Computed values

C54 TiSi2 (Fddd), -1.5% uniaxial strain along [100] | optB88-vdW | computed electronic band gap: 0.00 eV; vs experiment: unstrained TiSi2 (face-centred orthorhombic, Fddd): band gap 0 eV (a metal, no gap)
tetragonal Ca2 O6 Sn1 Ti1 (P4/mmm) | PBE | enthalpy of formation: -2.53 eV per atom
trigonal titanium dioxide (P3$_1$21) | PBE+U | V/N: 20.3 Å3/atom; vs experiment: TiO2 (P42/mnm): volume 10.40 Å³/atom (diffraction)
rhombohedral perovskite BiAlO$_3$ | HSE06 | computed electronic band gap: 3.96 eV